1. YZrBi in I4/mmm, on the lattice of ScZrBi: LDA near-Fermi-level density of states (DOS, window half-width ≈ 0.2 eV) 0.865 states/eV per atom
2. NbTaAu2Ag4S8 in P-4m2, -2% (001) biaxial strain: SevenNet-0+D3(BJ) (machine-learned potential) lowest zone-center optical phonon frequency (negative if imaginary) -42.38 cm-1
3. hcp Ir in P63/mmc, +2.4% (11-20) biaxial strain: OFR2 V/N 15 Å3/atom [experiment: unstrained Ir (Fm-3m): volume 14.15 Å³/atom (diffraction)]
4. AgLaN in P4/nmm: PBEsol near-Fermi-level density of states (DOS, window half-width ≈ 0.2 eV) 0.222 states/eV per atom, Voigt–Reuss–Hill shear modulus 53.18 GPa, VRH Young's modulus 135.9 GPa, C11 175.2 GPa, C12 87.35 GPa, C13 57.65 GPa